titanium dioxide-II
functional: revM06
computed direct gap E_g,dir: 6.356 eV
observed: TiO2 (anatase, I41/amd): smallest direct gap = 3.5 eV

Ba2NiHg (R3m, rhombohedral)
functional: HSE06
remark: without LO-TO splitting
highest phonon wavenumber at q = 0 (without LO–TO splitting): 121 cm^-1

CuGaSeTe (Cc, monoclinic)
functional: AM05
computed band gap E_g: 0.25 eV
observed: CuGaSeTe (I-42d): band gap = 1.4 eV (film, optical transmittance and reflectance)

HfTi2S3 (P-62c)
functional: mBEEF
ΔE_f: -1.51 eV atom⁻¹

ordered Hg0.25Zn0.25Cd0.5S0.25Se0.75 (Cm, monoclinic)
functional: TASK
directionally averaged hole effective mass (harmonic mean): 0.318 m_e

Ag2ZnGeS3Te (Cm, monoclinic)
functional: HSE06
electron effective mass m*: 0.17 m_e

La2AuNi2 (Immm, orthorhombic)
functional: PET-OMat-S (machine-learned potential)
remark: without LO-TO splitting
highest phonon wavenumber at q = 0 (without LO–TO splitting): 176 cm^-1

La2Ag3Zn (Cm, monoclinic)
functional: PET-OMat-S (machine-learned potential)
bulk modulus: 53 GPa

Sn3MgO4 (Amm2, orthorhombic)
functional: HSE06
computed band gap E_g: 1.46 eV

ScInSe2 (P63/mmc), on the lattice of ScInS2
functional: TASK
computed direct gap E_g,dir: 1.031 eV

HgPSeS2 (C2/m, monoclinic)
functional: DD-PBE0
computed band gap E_g: 1.36 eV

Ge2S3 (R-3, rhombohedral)
functional: r2SCAN+rVV10
density: 3.774 g/cm3
mean NN distance: 2.402 Å
length of lattice vector a: 6.089 Å
avg. NN distance at the S site (3 neighbors): 2.414 Å

MgPbBeSnTe4 (P2/m, monoclinic)
functional: PET-MAD-S 1.6 (machine-learned potential)
remark: without LO-TO splitting
highest phonon wavenumber at q = 0 (without LO–TO splitting): 216 cm^-1

K4AuCl3 (Pm-3m, cubic)
functional: LDA
electron effective mass m*: 0.61 m_e

Cs2LiSb (F-43m, cubic)
functional: PBEsol
ΔE_f: -0.33 eV atom⁻¹

L12 Ni3Ge, ε_biax = -4.5% in the (111) plane, all other strains zero
functional: r2SCAN
remark: without LO-TO splitting
highest phonon wavenumber at q = 0 (without LO–TO splitting): 376 cm^-1